How well do first-principles methods describe Pd5CdAs (P4/mmm)?

### Lattice constant a
| source | value | notes |
|---|---|---|
| PBE | 4.05 Å | calculated |
| r2SCAN | 4.008 Å | calculated |
| lab | 3.976 Å | powder XRD |

### Lattice constant c
| source | value | notes |
|---|---|---|
| PBE | 7.087 Å | calculated |
| r2SCAN | 7.04 Å | calculated |
| lab | 6.987 Å | powder XRD |